DFT results

HfW3Ge2Si6 in Cm by PBEsol → mean distance between the hafnium site and the 10 closest atoms 2.690 Å
ordered Hf<sub>0.6</sub>Zr<sub>0.4</sub>N in Immm, no. 71 by SevenNet-l3i5 (machine-learned potential) → volume 11.9 Å^3/atom
Pb2SSe in Pmm2, +1% uniaxial strain along [010], other dimensions held by WC (remark: doubtful) → energy relative to the unstrained structure 1.214 meV atom⁻¹, axial stress under uniaxial loading (tensile positive) 1.376 GPa
ReSSe in P-6m2, no. 187 by PBEsol → density of states within about 0.2 eV of the Fermi energy 0.862 states/eV per atom
ordered HfTe<sub>1.5</sub>S<sub>1.5</sub>, free-standing 2D crystal, under an in-plane biaxial strain of +2% by r2SCAN (remark: doubtful) → electron affinity 4.50 eV
double perovskite Ba2CoMoO6 by PBE (remark: not the ground state) → volume 13.3 Å^3/atom; vs experiment: volume = 13.22 Å³/atom (diffraction)
Ta4Mo2RuCo in R-3m, +1% biaxial strain in the (0001) plane by PBEsol → volume 15.7 Å^3/atom
InAl<sub>2</sub>N<sub>3</sub> in P3m1, no. 156, -3% (0001) biaxial strain by LDA → theoretical minimum direct band gap 1.113 eV
ordered Si<sub>0.5</sub>Ge<sub>2.5</sub>N<sub>4</sub> in I-4, no. 82 by TASK → electron band mass 0.28 m_e
ZrC in P63mc by r2SCAN → volumetric mass density 5.591 g/cm³, mean NN distance 2.222 Å, lattice parameter a 3.847 Å, lattice parameter c 9.568 Å, mean distance between the zirconium site and the 4 closest atoms 2.232 Å; vs experiment: ZrC (NaCl type, Fm-3m): density = 6.63 g/cm³ (theoretical density)
rock-salt potassium bromide in Fm-3m, no. 225 by PBE+D3(BJ) → theoretical minimum direct band gap 4.479 eV; vs experiment: band gap = 7.5 eV
Ti<sub>2</sub>MoN<sub>3</sub> in P-3m1, no. 164 by r2SCAN → density of states within about 0.2 eV of the Fermi energy 0.494 states/eV per atom
Zr2CN in P4/mmm, +3% uniaxial strain along [001], other dimensions held by LDA (remark: without LO-TO splitting) → top zone-centre optical mode 527 cm-1
MgCoTe<sub>4</sub> in P2<sub>1</sub>/c, no. 14 by PBEsol → mean distance between the cobalt site and the 6 closest atoms 2.586 Å
ordered InP<sub>0.2</sub>As<sub>0.8</sub> in R3m, no. 160, +1.12% [11-20]/[1-100] shear strain by r2SCAN → theoretical band gap E<sub>g</sub> 0.24 eV
Ti<sub>3</sub>N<sub>2</sub>O<sub>3</sub> in Cmc2<sub>1</sub>, no. 36 by SCAN → hole effective mass m<sub>h</sub>* harmonically averaged over directions 1.717 m_e